DFT results

1. BaLa3Zn2 (space group P4mm): PBEsol+SOC (remark: doubtful) DOS near EF (about ±0.2 eV) 0.987 states/eV per atom
2. alpha-SnS (space group Pnma), -0.75% uniaxial strain along [010]: B3PW91 theoretical smallest valence-to-conduction band gap at the same k-point 2.273 eV [measured: unstrained SnS (orthorhombic, Pnma): smallest direct gap 1.3 eV (bulk)]
3. trigonal copper gallium diselenide (space group P3m1): optB88-vdW DOS near EF (about ±0.2 eV) 0.195 states/eV per atom
4. hexagonal zinc telluride (space group P6₃mc), +1.5% biaxial strain in the (10-10) plane, other dimensions held: optB88-vdW theoretical smallest valence-to-conduction band gap at the same k-point 0.809 eV [measured: ZnTe (P63mc): band gap 2.3 eV (nanostructure, micro-photoluminescence of single nanowires at room temperature)]
5. tetragonal MgLa₂GaN (space group P4/mmm): r2SCAN DOS near EF (about ±0.2 eV) 0.298 states/eV per atom
6. cubic NbRhNi₄ (space group F4̄3m): PET-OMat-S (machine-learned potential) average volume per atom 12 A^3/atom
7. brownmillerite-type Sr₂In₂O₅, -1.6% uniaxial strain along [100]: PBEsol (remark: without LO-TO splitting) highest Γ-point phonon frequency 653 cm⁻¹
8. orthorhombic Li₂MgI₄ (space group Cmmm): HISS+SOC theoretical smallest valence-to-conduction band gap at the same k-point 4.576 eV
9. rhombohedral BiGaSe₃ (space group R3m): PET-OMAD-S+D3(BJ) (machine-learned potential) heat of formation -0.4 eV per atom
10. tetragonal BaNbNO₂ (space group P4mm): MACE-MPA-0 (machine-learned potential) average volume per atom 15 A^3/atom
11. orthorhombic Au₃In₄ (space group Cmmm): r2SCAN DOS near EF (about ±0.2 eV) 0.340 states/eV per atom
12. rhombohedral Ti₂BTe (space group R3̄m): SOGGA average volume per atom 16 A^3/atom